Calculated properties

HSE03 gives Be3STe3Zn in R3m, #160 a computed band gap of 2.40 eV.
PBE gives Sr2HfZrO6 in I4/m a lowest optical phonon at the zone centre (negative if imaginary) of -84.22 cm⁻¹.
PBE predicts that a two-dimensional crystal of CdPbTe2 has a lattice constant a of 4.585 Å and a height between the outermost atoms of 5.525 Å.
PBEsol gives ordered Ge0.125Si0.875 in R3, #146 a density of states within about 0.4 eV of the Fermi level of 0.142 states/eV per atom.
PBEsol predicts that the (100) surface of MnCoAs in P4/nmm (3.6 Å film) has a mean distance to the nearest neighbour of 2.396 Å, a distance between the film's outermost nuclei of 2.372 Å and a shortest distance between two atoms of 2.349 Å.
PBEsol predicts that Sb substituting for Sn (Sb(Sn)) (site 2 of 2) in O2Sn in Cmmm, #65 (under +1% of biaxial strain in the (110) plane, 1 in 8) has a substitution energy of 1.28 eV.
r²SCAN gives HgO3Re in Pm-3m, #221 a Poisson's ratio (Hill average) of 0.353, a longitudinal speed of sound in a polycrystal of 5.331 km/s, a transverse speed of sound in a polycrystal of 2.539 km/s and an elastic Debye temperature of 371.6 K.
PBE gives the (11-20) facet of CoOPtSe in R3m, #160 (6.1 Å film) (remark: doubtful: it includes the strain energy of another functional's geometry) a surface energy of 0.67 J/m².
PBE gives a neutral Hg-on-Cd antisite (next to 4 S) in Cd2HgS2Se in P3m1 (24-atom cell) a mean outward shift of the defect site's first shell of neighbours of 0.022 Å and a largest shift of a host atom of 0.023 Å.
GFN1-xTB (tight binding) gives SnSi7 in P3m1 a density of states within about 0.4 eV of the Fermi level of 0.115 states/eV per atom.
HSE06 predicts that the (010) facet of O2Ti-II (8.4 Å film) has a computed band gap of 4.13 eV. Measurements on O2Ti (Pbcn) find an optical gap of 3.18 eV (nanostructure, roughly, taken as an indirect gap, at an unstated temperature, by EELS and diffuse reflectance, on a nanocrystalline powder).
PET-OMat-S (machine-learned potential) predicts that Sb substituting for Ge (Sb(Ge)) (4-fold site) in Ge4N8SiSn in C2/m, #12 (1 in 8) has a substitution energy of 1.74 eV.
PBE gives the (110) facet of InP (4.2 Å film) (remark: doubtful: it includes the strain energy of another functional's geometry) a surface energy of 0.47 J/m². When it is measured, the surface energy is 0.86 J/m² (single crystal, (110) face, indentation bend fracture).
LDA+SOC gives the (0001) surface of Mg3Au in P63/mmc (12.9 Å film) a work function of 3.43 eV.
PBEsol predicts that Pd substituting for Au in Au in Fm-3m (1 in 27) has a lattice constant a of 4.095 Å, a mean distance from the doped site to its 12 nearest neighbours of 2.878 Å and a change in volume per atom of -0.640 %.
MS2 predicts that Nb substituting for Zr (Nb(Zr)) (next to 3 Ge and 4 Si) in ordered ZrSi0.5Ge0.5 in P21/m, #11 (25% Nb) has a density of states within about 0.4 eV of the Fermi level of 0.377 states/eV per atom.
PBE predicts that Al substituting for Hg (Al(Hg)) in Cd2HgSe4Zn in P1, #1 (1 in 4) has a substitution energy of -0.81 eV.
PBE predicts that Ta substituting for Ti in FeB-type TiSi in Pnma (12.5% Ta) (remark: doubtful: the average over energy may be far from the value at the Fermi level itself, and can even change the other way) has a density of states within about 0.4 eV of the Fermi level of 0.423 states/eV per atom.
HSE06 predicts that Al2LuO6Sc in P-3m1, #164 has a computed band gap of 5.51 eV.
PBE gives ScTaFe in Fmmm (remark: doubtful: it includes the strain energy of another functional's geometry) an energy of formation of -0.04 eV per atom.
SevenNet-0 (machine-learned potential) gives the (110) surface of HgTe in F-43m (7.0 Å film) a surface energy of 0.10 J/m².
PBE predicts that a neutral O vacancy (site 8 of 14) in SiO2 in Cm (36-atom cell, O-rich) (remark: doubtful) has a defect formation energy of 5.10 eV.
PBEsol+D3(BJ) gives Cs2Tl2BrCl5 in I4mm a computed band gap of 0.33 eV.
r²SCAN gives the (110) facet of BrCaCl in P2/m, #10 (10.6 Å film) an ionization potential of 7.15 eV.